Calculated properties

According to PBE, for the best-conducting or the mean polarisation, Ta2W5Ru (P4/mmm) (wavelength: 633, thickness: 10) has a lowest plasmon energy (best-conducting or mean polarization) of 14.99 eV.

According to DFT (r2SCAN), CaW$_2$O$_6$ (Pmn2$_1$) has a heat of formation of -2.55 eV atom⁻¹.

According to PBEsol, quasi-harmonic to first order, antiperovskite Sm$_3$SnC has an average linear thermal expansion coefficient at 300 K (PBEsol) of 7.7 ppm/°C, a DFT-PBEsol average linear TEC in the range 300–1000 K of 8.2 ppm/°C and an average Grüneisen parameter at 300 K (PBEsol) of 1.17.

Experiment gives BaSbO3 (Fm-3m) a smallest direct gap of 2.54 eV (breathing-distorted cubic perovskite, powder, 300 K, diffuse reflectance spectroscopy). At the hybrid DFT (HSE06) level, BaSbO$_3$ (Fm-3m) shows a calculated band gap of 1.47 eV.